Calculated properties

monoclinic Au3AgBa4 (#6) | r²SCAN | calculated bandgap 0.0 eV
tetragonal Pd6ZrY (#123) | r²SCAN | bare intraband plasma frequency ħω_p 4.01 eV | minimum unscreened plasma energy over polarizations 3.89 eV | lowest bulk plasmon energy 0.78 eV | energy width of the transparent range above the plasmon 0.00 eV | solar absorptance at zero transmittance 48 % | visible light transmittance of a 10 nm film 9 %
orthorhombic AlPd8Ge2 (#71) | r²SCAN | L* (CIELAB colour) 82 | colour parameter a* 0.00 | b* coordinate in CIELAB colour space 2 | C*_ab 2
tetragonal SnAu3Ba (#129) | r²SCAN | width of the energy range where the principal components of Re ε differ in sign 0.00 eV | avg. Im ε_inter for λ from 800 to 2500 nm 23
La2ZnGe3 (Pmm2) | r²SCAN | average Bader charge of La 1.43 e | average Bader charge of Zn -0.32 e | average Bader charge of Ge -0.84 e
rhombohedral Al3MoHf2 (#166) | r²SCAN | unscreened plasma frequency 3.82 eV | root-mean-square Fermi velocity 4.10 ×10⁵ m/s | electrical resistivity times electron MFP 14.7 ×10⁻¹⁶ Ω m² | smallest intraband plasma frequency 3.25 eV | maximum plasma energy ħω_p 4.75 eV | resistivity × MFP along the best axis 10.3 ×10⁻¹⁶ Ω m²
monoclinic InCe2K2S6 (#12) | r2SCAN+rVV10 | average Bader charge of K 0.82 e | average Bader charge of Ce 1.96 e | average Bader charge of In 1.45 e | average Bader charge of S -1.17 e
tetragonal Pd6RhMg (#123) | r²SCAN | L* (CIELAB colour) 86 | colour parameter a* 1 | b* coordinate in CIELAB colour space 3 | C*_ab 3
Cd2V2O7 (P-1) | r²SCAN | hole effective mass at 16° from the normal to the ac plane 4.3 m_0 | hole effective mass at 12° from the c* axis 5.6 m_0 | effective mass of holes at 14° to the a-axis 10 m_0
Hf4Zr3Ti (Pmm2) | r²SCAN | Hf 5d PDOS at E_F (states/eV/Hf atom) 0.80 | Zr 4d PDOS at E_F (states/eV/Zr atom) 0.84 | Ti 3d PDOS at E_F (states/eV/Ti atom) 1.21
triclinic SrInBF6 (#1) | r2SCAN+rVV10 | elastic constant C44 4.1 GPa | elastic constant C55 7.3 GPa | elastic constant C66 10.2 GPa | elastic constant C14 0.9 GPa | elastic constant C15 -0.1 GPa | elastic constant C16 -0.4 GPa
CeCu4Al (Cmmm) | r²SCAN | resistivity–mean free path product along the worst axis 16.4 ×10⁻¹⁶ Ω m²
hexagonal Re2C (#194) | r²SCAN | shear modulus G 282 GPa | E 693 GPa | Poisson's ratio σ 0.23 | density 18.5 g cm⁻³ | bulk modulus (K) 423 GPa | Ranganathan–Ostoja-Starzewski anisotropy index 0.09; vs measured: bulk modulus 405 GPa (powder XRD under compression)
hexagonal SnZnHf4N2 (#187) | r²SCAN | calculated band gap including spin-orbit coupling 0.00 eV
tetragonal Pt2PdLa (#123) | r²SCAN | D(E_F) 0.31 per eV per atom
CsNiCl3-type CdCsBr3 | r2SCAN+rVV10 | electron effective mass 0.35 m_0